DFT results

We ran MACE-MPA-0 (machine-learned potential) on Ni5IrGe3 in Amm2, #38 and found that its V/N is 12.4 A^3/atom.
We ran PET-OMat-S (machine-learned potential) on Ir4Pt5 in I4/mmm, #139 and found that its ΔH_f is 0.07 eV/atom.
When InGaAl2N4 in C2/m is calculated with PBEsol, the V/N is 9.7 A^3/atom.
We ran r2SCAN on Cs2MoI3Br3 in P-3m1, #164 (-1% biaxial strain in the (0001) plane) and found that its unit-cell parameter a is 7.833 angstrom, its c-axis length is 13.14 angstrom, its D_calc is 4.673 g/cm3, its average nearest-neighbor distance is 2.928 angstrom, its minimum distance from I to its nearest neighbors is 2.762 angstrom and its longest I bond length in the first coordination shell is 2.762 angstrom.
When C8H20Cu2I2N4S4 in P-1, #2 (at 0.5 GPa) is calculated with r²SCAN+D3(BJ), the unit-cell parameter a is 7.293 angstrom, the unit-cell edge length b is 7.778 angstrom, the c-axis length is 9.154 angstrom, the D_calc is 2.432 g/cm3, the average nearest-neighbor distance is 1.283 angstrom and the minimum distance from I to its nearest neighbors is 2.597 angstrom. In the lab, C8H20Cu2I2N4S4 (P-1) shows a = 7.429, b = 8.076, c = 9.614 Å (single crystal, 296 K, single-crystal X-ray diffraction, on the paper's own axes).
When Sn3Pb3C4Ge2 in Pmm2, #25 is calculated with HSE06, the computed band gap is 0.00 eV.
We ran PET-OMAD-S (machine-learned potential) on Mg2Zn4S5Te in P3, #143 and found that its V/N is 21.6 A^3/atom.
We ran EAM (force field) on FePt3 in I4/mmm (+1.5% biaxial strain in the (001) plane) and found that its ΔE vs. the undeformed cell is 4.292 meV atom⁻¹ and its mean in-plane stress (negative in compression) is 3.202 GPa.